Simulation summary

Crystal, Symmetry, expt., Method, Result
YAgO2, "P6_3/mmc, no. 194", -, HSEsol, high-frequency dielectric constant 4.31; min ω_opt(Γ) 31 cm⁻¹; max. Gamma-point phonon frequency (incl. LO/TO splitting) 673 cm⁻¹
La3SmCr4O12, "Pm, no. 6", -, "HSE06, on the structure from r²SCAN+U", high-frequency dielectric constant 4.86
TiSn2O4, "P4_2/mbc, no. 135", -, r²SCAN0, high-frequency dielectric constant 5.58; min ω_opt(Γ) 52 cm⁻¹; max. Gamma-point phonon frequency (incl. LO/TO splitting) 692 cm⁻¹
CuInGeS4, "I-4, no. 82", -, r²SCAN, high-frequency dielectric constant 6.73
sinoite (disilicon dinitride oxide), -, -, r²SCAN, high-frequency dielectric constant 3.20
GaV3O9, "C2/m, no. 12", -, r²SCAN+U, high-frequency dielectric constant 5.34; min ω_opt(Γ) 68 cm⁻¹; max. Gamma-point phonon frequency (incl. LO/TO splitting) 1073 cm⁻¹; wavenumber of the lowest infrared-active vibration 68 cm⁻¹; zero-frequency birefringence 2.13
rubidium pentafluoroantimonate, "Cmcm, no. 63", -, HSE06, high-frequency dielectric constant 2.18; min ω_opt(Γ) -15 cm⁻¹; max. Gamma-point phonon frequency (incl. LO/TO splitting) 562 cm⁻¹
Mg2Nb2VO8, "C2/c, no. 15", -, "HSE06, on the structure from r²SCAN+U", high-frequency dielectric constant 4.57
BiSbTeSe2, "R3m, no. 160", "BiSbTeSe2 (alloy, R-3m): electronic permittivity = 35 (in the basal plane, infrared reflectance and interference fringes)", r²SCAN, high-frequency dielectric constant 20.99
Li2FeScSi4O12, "C2, no. 5", -, "HSE06, on the structure from r²SCAN+U", high-frequency dielectric constant 3.02
Hf3GeO8, "I-42m, no. 121", -, r²SCAN, high-frequency dielectric constant 4.52; wavenumber of the softest optical phonon 89 cm⁻¹; max. Gamma-point phonon frequency (incl. LO/TO splitting) 795 cm⁻¹
Ag2CdSiTeS3, "Cm, no. 8", -, B3LYP, high-frequency dielectric constant 6.04; min ω_opt(Γ) 40 cm⁻¹; max. Gamma-point phonon frequency (incl. LO/TO splitting) 501 cm⁻¹
CuScAs2O7, C2, -, r²SCAN, high-frequency dielectric constant 4.21; min ω_opt(Γ) 41 cm⁻¹; max. Gamma-point phonon frequency (incl. LO/TO splitting) 987 cm⁻¹; wavenumber of the lowest infrared-active vibration 41 cm⁻¹; zero-frequency birefringence 1.15
Cs4FeMo3O12, Cc, -, "HSE06, on the structure from r²SCAN+U", high-frequency dielectric constant 2.91
TiSnO4, "P-42_1m, no. 113", -, HSE06, high-frequency dielectric constant 4.84; min ω_opt(Γ) 84 cm⁻¹; max. Gamma-point phonon frequency (incl. LO/TO splitting) 805 cm⁻¹
BaZr2O5, "Pnma, no. 62", -, r²SCANh, high-frequency dielectric constant 3.81; min ω_opt(Γ) 62 cm⁻¹; max. Gamma-point phonon frequency (incl. LO/TO splitting) 791 cm⁻¹
BaYInO4, "Pca2_1, no. 29", -, HSE06, high-frequency dielectric constant 3.85; min ω_opt(Γ) 60 cm⁻¹; max. Gamma-point phonon frequency (incl. LO/TO splitting) 653 cm⁻¹
SrCaMnTiO6, "Pma2, no. 28", -, "HSE06, on the structure from r²SCAN+U", high-frequency dielectric constant 5.98
beta-silver metavanadate, "Cm, no. 8", -, HSE06, high-frequency dielectric constant 4.25; min ω_opt(Γ) 20 cm⁻¹; max. Gamma-point phonon frequency (incl. LO/TO splitting) 1022 cm⁻¹
ZnHfO3, "R-3c, no. 167", -, PBE0, high-frequency dielectric constant 4.07; min ω_opt(Γ) -39 cm⁻¹; max. Gamma-point phonon frequency (incl. LO/TO splitting) 757 cm⁻¹
MgTiN2, "R-3m, no. 166", -, r²SCANh, high-frequency dielectric constant 8.93; min ω_opt(Γ) -47 cm⁻¹; max. Gamma-point phonon frequency (incl. LO/TO splitting) 734 cm⁻¹
CuTaO3, "C2/m, no. 12", -, r²SCANh, high-frequency dielectric constant 4.43; min ω_opt(Γ) 46 cm⁻¹; max. Gamma-point phonon frequency (incl. LO/TO splitting) 973 cm⁻¹
SrMg3SnN4, "Cm, no. 8", -, r²SCANh, high-frequency dielectric constant 5.32; min ω_opt(Γ) 66 cm⁻¹; max. Gamma-point phonon frequency (incl. LO/TO splitting) 749 cm⁻¹
Ba2HfTiO6, "P4mm, no. 99", -, HSE06, high-frequency dielectric constant 4.43; min ω_opt(Γ) 90 cm⁻¹; max. Gamma-point phonon frequency (incl. LO/TO splitting) 776 cm⁻¹
stibivanite-2O (VSb2O5), -, -, "PBEsol+U, on the structure from r²SCAN+U", high-frequency dielectric constant 4.95
InCrTeO6, "P-31c, no. 163", -, "HSE06, on the structure from r²SCAN", high-frequency dielectric constant 4.14
rhombohedral cadmium titanium oxide, -, -, r²SCANh, high-frequency dielectric constant 4.86; min ω_opt(Γ) 116 cm⁻¹; max. Gamma-point phonon frequency (incl. LO/TO splitting) 762 cm⁻¹
sulvanite-type copper niobium selenide, -, -, HSEsol, high-frequency dielectric constant 6.24; min ω_opt(Γ) 75 cm⁻¹; max. Gamma-point phonon frequency (incl. LO/TO splitting) 334 cm⁻¹
trirutile magnesium tantalate, -, -, r²SCANh, high-frequency dielectric constant 4.45; min ω_opt(Γ) 27 cm⁻¹; max. Gamma-point phonon frequency (incl. LO/TO splitting) 906 cm⁻¹
Li3ErI6, C2, -, r²SCAN, high-frequency dielectric constant 3.98
MgMnTe2, "P-4m2, no. 115", -, "PBEsol+U, on the structure from r²SCAN", high-frequency dielectric constant 6.12
wurtzite-derived magnesium germanium nitride, -, -, r²SCAN, high-frequency dielectric constant 4.64; min ω_opt(Γ) 167 cm⁻¹; max. Gamma-point phonon frequency (incl. LO/TO splitting) 834 cm⁻¹; average polar-mode frequency ⟨ω⟩ 541 cm⁻¹